Calculated properties

orthorhombic lanthanum copper oxide (La2Cu2O5) in Pbam | r²SCAN linear response, Monte Carlo | Néel temperature from linear-response theory: 245 K [measured: Néel temperature = 120 K (by NMR and muon spin relaxation)]
tetragonal lithium strontium osmium oxide (Li2SrOs2O7) in I4/mmm | r²SCAN linear response, Monte Carlo | Néel temperature from linear-response theory: 581 K
SrOs2O6 in R32 | r²SCAN linear response, Monte Carlo | Néel temperature from linear-response theory: 821 K
BaCaCoN2 in C2/m | r²SCAN linear response, Monte Carlo | Néel temperature from linear-response theory: 33 K
monoclinic RbPbBiFe2S6 in C2/m | r²SCAN linear response, Monte Carlo | Néel temperature from linear-response theory: 586 K
MnGeAs2 in I-42d | r²SCAN linear response, Monte Carlo | Néel temperature from linear-response theory: 211 K
orthorhombic SrLaCuCoO5 in Pmm2 | r²SCAN linear response, Monte Carlo | Néel temperature from linear-response theory: 593 K
CsIr(PO4)2 in C2/m | r²SCAN linear response, Monte Carlo | Néel temperature from linear-response theory: 35 K
cubic strontium nickel fluoride (SrNi2F6) in Fm-3m | r²SCAN linear response, Monte Carlo | Néel temperature from linear-response theory: 334 K
monoclinic lithium rhenium oxide (Li2ReO3) in C2/m, transition: Néel | PBE linear response, Monte Carlo | Néel temperature from linear-response theory: 271 K
monoclinic rubidium chromium sulfide (Rb2Cr3S4) in Cm, transition: Néel | r²SCAN linear response, Monte Carlo | Néel temperature from linear-response theory: 189 K
monoclinic KFeS2 (potassium dithioferrate) in C2/c | r²SCAN linear response, Monte Carlo | Néel temperature from linear-response theory: 315 K [measured: Néel temperature = 250 K (by neutron diffraction and heat capacity)]